Calculated properties

As measured, CuAl0.5Ga0.5O2 (alloy, R-3m) has a band gap of 2.84 eV (optical absorption). When Cu<sub>2</sub>GaAlO<sub>4</sub> (#164) is calculated with HSE06, the theoretical band gap is 2.91 eV.